Calculated properties

- TiNb2Mo4 (Cm, No. 8), Hf_Nb center (14-fold site), 1 in 8: GGA-PBE (remark: doubtful: it includes the strain energy of another functional's geometry) energy of substitution 0.4 eV
- CsCaBrCl2 (P4/mmm, No. 123): WC theoretical band gap 4.8 eV
- PdNiGeSi, (010) film, about 12 Å thick (on the ordered crystal's own axes): GGA-PBE electron work function 4.7 eV
- niobium monophosphide (NbP) (P-6m2, No. 187), (11-20) face, 9.9 Å film: LDA average DOS within approximately ±0.2 eV of the Fermi level 0.598 states/eV per atom
- La2OS2 (Pnma, No. 62): SevenNet-l3i5 (machine-learned potential) E_form -2.7 eV/atom
- CdMnS2 (R3m, No. 160): PET-OMat-S (machine-learned potential) (remark: not the ground state) mean atomic volume 24 A^3/atom
- nickel monosilicide (NiSi), film, in (001) orientation,, about 8 Å thick, with Al for the outermost Si: GGA-PBEsol electron work function 4.0 eV
- CsI (Fm-3m), (110) surface, 16.7 Å film: GGA-PBE mean nearest-neighbor separation 3.844 Å, vertical distance between the film's topmost and bottommost nuclei 13.77 Å, smallest interatomic separation 3.800 Å
- trisodium antimonate (Na3SbO4) (P2/c, No. 13): MACE-MPA-0+D3(BJ) (machine-learned potential) E_form -1.9 eV/atom [experiment: Na3SbO4 (phase not stated): formation enthalpy -346.4 kcal/mol]
- rutile SnO2 (P42/mnm), (101) surface, 10.8 Å film: HSE06@PBE valence band maximum below the vacuum level 8.6 eV [experiment: SnO2 (P42/mnm): ionisation energy 8.6 eV]
- CdZn2Se3 (P63mc, No. 186), (10-10) face, 3.5 Å film: HSE06@PBE valence band maximum below the vacuum level 6.2 eV
- hexagonal diamond elemental silicon (P63/mmc, No. 194), (11-20) face, 3.8 Å film, hydrogen-capped: GGA-PBE theoretical band gap 3.1 eV [experiment: bulk Si (4-layer polytype, P63/mmc): band gap 1.2 eV (optical transmission)]